Formula & Space group & System & Theory & Remark & Result & expt. \\
\hline
ordered Cd0.6Mg0.4Te & R3m & +1.6% (0001) biaxial strain & LDA & - & computed direct band gap 0.873 eV & Cd0.6Mg0.4Te (alloy, F-43m): band gap = 2.35 eV (film, 5 K) \\
ordered ZnSe0.2Te0.8 & Cm & +2% strain applied along the [001] axis & PBEsol & - & effective mass of electrons 0.08 m₀ & - \\
Pt7Ge3Si & P-6m2 & lattice parameters set to Ni7Ge3Si values & HSE06 & - & D(E) averaged from about 0.4 eV below to about 0.4 eV above E_F 0.228 states/eV per atom & - \\
GaNiCo2 & P4/mmm & - & r²SCAN & without LO-TO splitting & highest phonon wavenumber at q = 0 (without LO–TO splitting) 284 cm-1 & - \\
ZnPdRuSr2 & Imm2 & - & WC & - & D(E) averaged from about 0.2 eV below to about 0.2 eV above E_F 0.630 states/eV per atom & - \\
Sn3Cu2AuPd6 & Pmmm & -0.75% (010) biaxial strain & BEEF-vdW & - & D(E) averaged from about 0.4 eV below to about 0.4 eV above E_F 0.474 states/eV per atom; strain energy 0.860 meV/atom; mean in-plane stress σ_∥ (positive = tensile) -0.847 GPa & - \\
VTiS3Se & Pm & - & r2SCAN+rVV10 & - & average distance from the Ti site to its 6 nearest neighbors 2.448 angstrom & - \\
AgWHf & P4/nmm & - & HSE06 & without LO-TO splitting & highest phonon wavenumber at q = 0 (without LO–TO splitting) 218 cm-1 & - \\
NpB6 & P4/mmm & - & HSE06 & - & largest local spin magnetic moment μ_spin 3.745 Bohr magnetons & - \\
SnCa2Sr4GeSe8 & C2/m & applied [001]–[010] shear of +1.2% & PBEsol & - & computed E_gap 1.61 eV & - \\
Zr8Nb & I4/mmm & - & MACE-MPA-0 (machine-learned potential) & - & lowest q = 0 optical phonon frequency ν_opt (minus sign if imaginary) -50.52 cm-1 & - \\
Fe3Ta2Hf & P4/mmm & - & PBEsol & - & D(E) averaged from about 0.2 eV below to about 0.2 eV above E_F 0.746 states/eV per atom; spin polarization ratio near the Fermi energy 67.37 %; G_VRH 75.22 GPa; polycrystalline Young's modulus (Hill) 202.2 GPa; C11 337.2 GPa; C12 162.8 GPa & - \\
V3MoS6Se2 & C2/m & - & r²SCAN & - & mass density 4.607 g/cm3; average nearest-neighbour interatomic distance 2.384 angstrom; unit-cell parameter a 11.61 angstrom; lattice constant b 6.787 angstrom; lattice constant c 6.664 angstrom; angle between the a and c axes of the conventional cell 124.7 degrees & - \\
AlZn3ScO6 & R3m & - & HSE06 & - & unit-cell parameter a 3.230 angstrom; lattice constant c 41.23 angstrom; mass density 4.870 g/cm3; average nearest-neighbour interatomic distance 1.952 angstrom; smallest first-neighbour distance of oxygen 1.865 angstrom; longest O bond length in the first coordination shell 2.131 angstrom & - \\
Zr4CrN5 & R-3m & +3.6% uniaxial strain along [0001] & PBEsol & doubtful & D(E) averaged from about 0.2 eV below to about 0.2 eV above E_F 0.300 states/eV per atom; largest local spin magnetic moment μ_spin 2.191 Bohr magnetons; strain energy 14.13 meV/atom & - \\
SnS2 & R-3m & +1% biaxial strain in the (10-10) plane & rev-vdW-DF2 & - & computed E_gap 1.10 eV & unstrained SnS2 (P-3m1): band gap = 2.14 eV (300 K, optical absorption) \\